* thortveitite-type Mn₂O₇P₂: r2SCAN+D3 (remark: D3 may have made this false) V/N 11.3 Å^3/atom; vs observed: volume = 11.45 Å³/atom (diffraction)
* CeIn₅Rh [P4/mmm, No. 123]: DFT (LDA) V/N 22.1 Å^3/atom
* pyrite-type As₂Si: revPBE V/N 19.2 Å^3/atom; vs observed: volume = 18.21 Å³/atom (diffraction)
* B2 RhGa [Pm-3m]: vdW-DF-cx V/N 13.6 Å^3/atom; vs observed: volume = 13.55 Å³/atom (diffraction)